When K2CaH2Cl2 (P4/mmm, tetragonal) is calculated with PBE+D3(BJ), the frequency of the lowest Γ-point optical mode (negative values denote imaginary frequencies) is 51.31 cm-1.
When In2PAs (P-4m2) (+1% biaxial strain in the (001) plane) is calculated with PBE+D3(BJ), the E(ε) − E(0) is 1.210 meV/atom and the average in-plane stress (tensile positive) is 0.729 GPa.
We ran Stillinger-Weber (force field) on Cd5Hg2SeTe6 (Imm2, orthorhombic) ((001) plane strained biaxially by +2%) and found that its E(ε) − E(0) is 4.865 meV/atom and its average in-plane stress (tensile positive) is 1.168 GPa.
When NiZnInSn (P3m1, trigonal) is calculated with SevenNet-0 (machine-learned potential), the elastic stiffness c44 is 22.56 GPa, the Poisson's ratio (Hill) is 0.389, the polycrystalline P-wave velocity is 3.616 km/s, the transverse acoustic velocity vT in polycrystalline form is 1.544 km/s and the Debye temperature from elastic wave velocities is 193.1 K.
When ordered HgS0.5Se0.5 (P3m1, trigonal) is calculated with DFT-LDA, the bulk elastic modulus is 61 GPa.
We ran GGA-PBE on ScAl3O6 (R3) and found that its CBM effective mass is 0.80 m_e.
When ordered Hf0.5Zr0.5O2 (P-4m2, tetragonal) ((001) plane strained biaxially by +0.8%) is calculated with GGA-PBEsol, the static dielectric constant κ is 79.3. When Hf0.5Zr0.5O2 (alloy, mixed orthorhombic/tetragonal) is measured, the static permittivity is 36 (298 K, 10 nm ALD film, oxygen-rich (10 s ozone dose), 1 kHz, zero bias, small-signal capacitance).
We ran GGA-PBE on 2H-silicon carbide (P6_3mc, hexagonal) ([0001] axis strained uniaxially by +0.5%) (remark: without LO-TO splitting) and found that its top zone-centre optical mode is 808 cm-1. As measured, unstrained SiC (3C (zinc blende), F-43m) has a highest zone-centre phonon of 797.5 cm⁻¹ (292 K, FTIR reflectance).
We ran DFT-LDA on Pb2CoZnO4 (P4/mmm, tetragonal) and found that its DOS near EF (about ±0.2 eV) is 0.517 states/eV per atom, its spin polarization ratio near the Fermi energy is -69.80 % and its largest atomic spin magnetic moment is 1.802 μ_B.
When Pb3HfSn2O9 (P4/mmm) is calculated with GGA-PBE, the hole eff. mass (directional harmonic avg.) is 1.721 m_e.
We ran GGA-PBEsol on Sr3Al2Sn2 (Immm, orthorhombic) ((001) plane strained biaxially by +1.5%) and found that its DOS near EF (about ±0.2 eV) is 0.322 states/eV per atom, its E(ε) − E(0) is 3.596 meV/atom and its average in-plane stress (tensile positive) is 1.225 GPa.
When HfZr2O6 (I4/mmm, tetragonal) is calculated with HSE06@PBE, the calculated electronic band gap is 5.37 eV.